We ran r2SCANh on GaLa2N3 (Pnma) (no spin) and found that its calculated lowest direct bandgap is 1.44 eV and its volumetric mass density is 7.12 g/cm³. Measurements on GaLa2N3 (phase not stated) find a density of 6.97 g/cm³ (167 K, calculated from X-ray cell). When Al2MgGeN4 (I-42m) is calculated with r2SCAN meta-GGA, the calculated lowest direct bandgap is 3.95 eV. We ran HSE06 hybrid DFT on In2SrAsP (P2_1/m) and found that its calculated lowest direct bandgap is 0.83 eV. We ran r2SCAN meta-GGA on Ba3GeO (Pnma) and found that its calculated lowest direct bandgap is 0.52 eV. Measurements on Ba3GeO (Pnma) find an optical gap of 0.58 eV (at an unstated temperature, by diffuse reflectance, on a polycrystal). When CuGdO2 (Pnma) is calculated with HSE06 hybrid DFT, the calculated lowest direct bandgap is 3.66 eV and the calculated band gap including spin-orbit coupling is 3.65 eV. We ran r2SCAN0 on HoGeF7 (P2_1/c) (remark: 4f levels left out) and found that its calculated lowest direct bandgap is 10.31 eV. We ran HSE06 hybrid DFT on ZnCuLaP2 (P3m1) and found that its calculated lowest direct bandgap is 1.34 eV. When In2Y3Ca2RbTe8 (C2/m) is calculated with HSE06 hybrid DFT, the calculated lowest direct bandgap is 1.45 eV. We ran r2SCANh on CdTiMoO6 (P3) and found that its calculated lowest direct bandgap is 3.90 eV, its calculated band gap including spin-orbit coupling is 3.79 eV, its volumetric mass density is 5.40 g/cm³ and its energy relative to competing phases is 57 meV/atom. When W4Sn9S23 (P3) is calculated with HSE06+D3, the calculated lowest direct bandgap is 1.15 eV, the volumetric mass density is 5.48 g/cm³ and the energy relative to competing phases is 49 meV/atom. When LiBiI4 (P2/m) is calculated with HSE06 hybrid DFT, the calculated lowest direct bandgap is 2.68 eV. We ran r2SCANh on MnZn2F6 (C2/m) and found that its calculated lowest direct bandgap is 3.78 eV, its volumetric mass density is 4.42 g/cm³ and its energy relative to competing phases is 37 meV/atom.